DFT results

Task: estimate the OFR2 result for SrCa2Si (P4/mmm).
Answer: ΔE<sub>f</sub> -0.16 eV/atom

Experiment gives Li2TiO3 (C2/c) a formation enthalpy of -1671 kJ/mol (298.15 K, National Bureau of Standards selected value).
Q: What does HSE06 give for lithium metatitanate (Li<sub>2</sub>TiO<sub>3</sub>) (No. 65)?
A: The ΔE<sub>f</sub> is -2.73 eV/atom.

Task: estimate the r2SCAN+D3(BJ) result for CaSrS<sub>6</sub> (No. 81).
Answer: ΔE<sub>f</sub> -1.27 eV/atom

Q: What does PBEsol give for Cu<sub>2</sub>TaAg (No. 187)?
A: The ΔE<sub>f</sub> is 0.19 eV/atom.

Q: What does HSE06 give for Ru<sub>4</sub>LuYGe<sub>2</sub>Si<sub>2</sub> (No. 38)?
A: The ΔE<sub>f</sub> is -0.93 eV/atom.

When TiAl3 (I4/mmm) is measured, the formation enthalpy is -145.6 kJ/mol, or -0.3773 eV/atom (300 K).
Q: What does RPA@r2SCAN give for L12 titanium trialuminide?
A: The ΔE<sub>f</sub> is -0.37 eV/atom.

Q: What does SevenNet-0 (machine-learned potential) give for InLi<sub>2</sub>LaO<sub>4</sub> (No. 164)?
A: The ΔE<sub>f</sub> is -2.13 eV/atom.

Task: estimate the HSE06 result for half-Heusler TiIrAs (F-43m).
Answer: ΔE<sub>f</sub> -1.09 eV/atom

Task: estimate the PBEsol result for SiGe<sub>8</sub>C (No. 160).
Answer: ΔE<sub>f</sub> 0.27 eV/atom

Q: What does r2SCAN+D3(BJ) give for Ga<sub>3</sub>BiS<sub>2</sub>Te<sub>4</sub> (No. 160)?
A: The ΔE<sub>f</sub> is -0.28 eV/atom.

Task: estimate the HSE06 result for PdRhSc<sub>2</sub> (No. 123).
Answer: ΔE<sub>f</sub> -1.15 eV/atom

Q: What does HSE06 give for Ni<sub>3</sub>Fe<sub>6</sub>SiGe<sub>2</sub> (No. 44)?
A: The ΔE<sub>f</sub> is -0.24 eV/atom.

Task: estimate the r2SCAN result for Zn<sub>3</sub>Pd (No. 63).
Answer: ΔE<sub>f</sub> -0.31 eV/atom

Task: estimate the HSE06+D3(BJ) result for NaCdI3 (C2/m).
Answer: ΔE<sub>f</sub> -1.22 eV/atom

Q: What does r2SCAN+rVV10 give for MnBaSO (No. 11) (remark: doubtful: it includes the strain energy of another functional's geometry)?
A: The ΔE<sub>f</sub> is -2.27 eV/atom.

Q: What does vdW-DF-C09 give for BiTlNa<sub>2</sub>IBr<sub>5</sub> (No. 1) (remark: doubtful: it includes the strain energy of another functional's geometry)?
A: The ΔE<sub>f</sub> is -1.34 eV/atom.

As measured, Cs2TiCl6 (Fm-3m) has a formation enthalpy of -1797 kJ/mol.
Task: estimate the PET-MAD-S 1.6+D3(BJ) (machine-learned potential) result for Cs2TiCl6 (Fm-3m).
Answer: ΔE<sub>f</sub> -2.22 eV/atom

Q: What does r2SCAN give for double perovskite NbLa<sub>2</sub>LiO<sub>6</sub>?
A: The ΔE<sub>f</sub> is -3.32 eV/atom.

Q: What does r2SCAN+rVV10 give for Cu<sub>2</sub>Ge<sub>2</sub>STe<sub>3</sub> (No. 160)?
A: The ΔE<sub>f</sub> is -0.02 eV/atom.

Q: What does r2SCAN give for PbGe<sub>2</sub>Si<sub>5</sub> (No. 121)?
A: The ΔE<sub>f</sub> is 0.14 eV/atom.

Q: What does HSE06 give for GaPbTlF<sub>6</sub> (No. 143) (remark: doubtful: it relaxed to a cell whose proportions differ from the given one's by over 8%)?
A: The ΔE<sub>f</sub> is -2.46 eV/atom.

Q: What does HSE06 give for BaPBiO<sub>6</sub> (No. 149)?
A: The ΔE<sub>f</sub> is -1.79 eV/atom.

Task: estimate the PET-OMAD-S (machine-learned potential) result for PtZnAu2 (I4/mmm).
Answer: ΔE<sub>f</sub> -0.22 eV/atom

Q: What does r2SCAN give for W<sub>5</sub>Ta<sub>4</sub> (No. 164)?
A: The ΔE<sub>f</sub> is -0.11 eV/atom.